cubic Sc<sub>2</sub>Ti<sub>6</sub>N [Fm-3m, no. 225], uniaxial [001] strain of +3%; r2SCAN; D<sub>calc</sub> 4.256 g/cm3; average nearest-neighbour interatomic distance 2.327 Å; d<sub>min</sub>(Ti–first shell) 2.126 Å; maximum first-shell Ti–neighbour separation r<sub>max</sub> 2.198 Å; avg. transverse strain ε<sub>T</sub> -1.199 %
tetragonal ZrCoNi<sub>2</sub>Al<sub>4</sub> [P4/mmm, no. 123]; HSE06; density of states within about 0.2 eV of the Fermi energy 0.227 states/eV per atom
hexagonal ferrous telluride [P6<sub>3</sub>/mmc, no. 194]; r2SCAN; D<sub>calc</sub> 7.620 g/cm3; average nearest-neighbour interatomic distance 2.657 Å; unit-cell parameter a 4.258 Å; lattice parameter c 5.092 Å; average of the 6 shortest interatomic distances from the Fe site 2.694 Å [lab value: a = 3.8, c = 5.65 Å (NiAs type, composition may deviate from nominal); FeTe (tetragonal, P4/nmm): density 6.8 g/cm³ (298 K)]
C24H12 [P21/c], at 2 GPa; HSE06+D3(BJ); calculated smallest valence-to-conduction band gap at the same k-point 3.030 eV [lab value: C24H12 (P21/c): optical gap 2.8 eV (film, 100 nm, electron energy-loss spectroscopy)]
InGa3As2Bi2 [Pmm2], on the lattice of InGa3As2Sb2; N12; density of states within about 0.2 eV of the Fermi energy 0.048 states/eV per atom
cubic NbCoCu<sub>4</sub> [F-43m, no. 216], +3% biaxial strain in (001), no Poisson relaxation; PBEsol; strain energy per atom 28.37 meV per atom; average in-plane stress (tensile positive) 11.57 GPa
SrPdO3 [P63/mmc]; BEEF-vdW; V/N 14.3 A^3/atom
tetragonal Ti<sub>4</sub>CrMoNi<sub>2</sub> [P4/mmm, no. 123]; r2SCAN (remark: doubtful: the cells may be in different spin or electronic states, so their differences needn't come from the stated change); density of states within about 0.2 eV of the Fermi energy 0.877 states/eV per atom; VRH shear modulus G 56.84 GPa; Young's modulus (Voigt–Reuss–Hill average) 153.6 GPa; elastic tensor component C<sub>11</sub> 255.2 GPa; elastic tensor component C<sub>12</sub> 158.8 GPa; elastic tensor component C<sub>13</sub> 109.2 GPa